Calculated properties

compound & space group & case & theory & calculated VBM–CBM gap [eV] & measured \\
\hline
Zn$_{2}$NiPd & Pmmm, No. 47 & [100]–[001] shear strain: +1.2% & optB86b-vdW & 0.00 & - \\
B4 MgO & - & - & B3LYP & 5.59 & MgO (Fm-3m): band gap = 7.77 eV (reflectance) \\
Sn4S3Se5 & Cm & -3% biaxial strain in the (010) plane & HSE06@PBE & 0.92 & - \\
Ag9CuIn2Sn4 & Cm & +2% uniaxial strain along [100] & PBEsol & 0.00 & - \\
AuBr & I4$_{1}$/amd, No. 141 & under an applied pressure of 4 GPa & HSE06 & 1.54 & - \\
K$_{2}$BaS$_{2}$ & P$\bar{3}$m1, No. 164 & - & GW (G₀W₀@PBE) & 4.21 & - \\
h-BN & - & +1.6% [11$\bar{2}$0] uniaxial strain & HSE06@PBE & 4.74 & unstrained BN (hexagonal, P63/mmc): band gap = 5.96 eV (indirect) \\
CsCl-type RuSi & Pm-3m & -3% uniaxial strain along [110], other dimensions held & PBEsol & 0.00 & unstrained RuSi (P213): band gap = 0.26 eV (electrical transport) \\
Hf3Zr2S3Se7 & P3m1 & +0.75% biaxial strain in the (0001) plane & HSE06@PBE & 1.19 & - \\
SiO$_{2}$ & I4/mmm, No. 139 & - & r²SCAN & 6.07 & SiO2 (amorphous): band gap = 8.9 eV (approximate) \\
Y2ScInN4 & Cm & +2% biaxial strain in the (001) plane, other dimensions held & PBEsol & 0.90 & - \\
Ga$_{2}$InP$_{3}$ & P3m1, No. 156 & -3% [0001] uniaxial strain & GW (G₀W₀@PBE) & 1.63 & - \\
TiSO$_{5}$ & Pnma, No. 62 & (001)-plane biaxial strain: +1.6% & PBEsol & 2.16 & - \\
CuPt-ordered GaInSb$_{2}$ & - & under an applied pressure of 3 GPa & LDA & 0.00 & Ga0.5In0.5Sb (alloy, F-43m) at ambient pressure: band gap = 0.34 eV \\
rutile HfO$_{2}$ & - & - & HSE06@PBE & 5.82 & HfO2 (phase not stated): band gap = 5.8 eV (approximate value) \\
Pd$_{3}$PtSi$_{4}$ & R3, No. 146 & fixed PtNi$_{3}$Si$_{4}$ cell & AM05 & 0.00 & - \\
Cs$_{2}$ClBr & P4/mmm, No. 123 & - & GW (G₀W₀@PBE) & 6.64 & - \\
BiSbTe$_{3}$ & P3m1, No. 156 & +1.5% [11$\bar{2}$0] uniaxial strain & HSE06@PBE & 0.46 & - \\
Al$_{2}$GaN$_{3}$ & P3m1, No. 156 & - & HSE06@PBE & 4.48 & Al2GaN3 (alloy, P63mc): band gap = 4.87 eV (film, optical transmittance and reflectance) \\
Dion–Jacobson layered perovskite Nb$_{2}$LaCsO$_{7}$ & - & +1% [100] uniaxial strain & HSE06@PBE & 3.48 & - \\
alpha-GaPO$_{4}$ & - & [1$\bar{1}$00]–[0001] shear strain: +1.5% & r²SCAN+D3(BJ)-ATM & 5.45 & unstrained GaPO4 (P3121): band gap = 7.1 eV \\
wurtzite BeSe & P6$_{3}$mc, No. 186 & - & PBEsol & 3.08 & BeSe (F-43m): band gap = 4.0 eV \\
NbTi$_{2}$N$_{3}$ & P$\bar{3}$m1, No. 164 & (0001)-plane biaxial strain: -0.5% & PBE & 0.00 & - \\
TiSi$_{3}$O$_{8}$ & C2, No. 5 & - & HSE06 & 6.26 & - \\
PbB$_{2}$GeO$_{6}$ & R$\bar{3}$, No. 148 & (0001)-plane biaxial strain: +3% & r²SCAN & 3.97 & - \\
Mo$_{4}$SeTe$_{7}$ & P3m1, No. 156 & (0001)-plane biaxial strain: +0.5% & HSE06@PBE & 0.84 & - \\
zinc-blende InP & F$\bar{4}$3m, No. 216 & (001)-plane biaxial strain: -2% & GW (G₀W₀@PBE) & 0.94 & unstrained InP (zincblende, F-43m): band gap = 1.41 eV (0 K) \\
cotunnite-type BaH$_{2}$ & - & - & optB88-vdW & 2.98 & - \\
AlNi$_{2}$W & Fm$\bar{3}$m, No. 225 & under an applied pressure of 12 GPa & PBE & 0.00 & - \\
CrTaN$_{2}$ & P3m1, No. 156 & fixed TaNbN$_{2}$ cell & LDA & 0.00 & - \\
GeSi$_{5}$C$_{6}$ & P3m1, No. 156 & - & r²SCAN+rVV10 & 2.02 & - \\
LiSrGaP2 & I-4m2 & +2% uniaxial strain along [110], other dimensions held & GW (G₀W₀@PBE) & 1.15 & - \\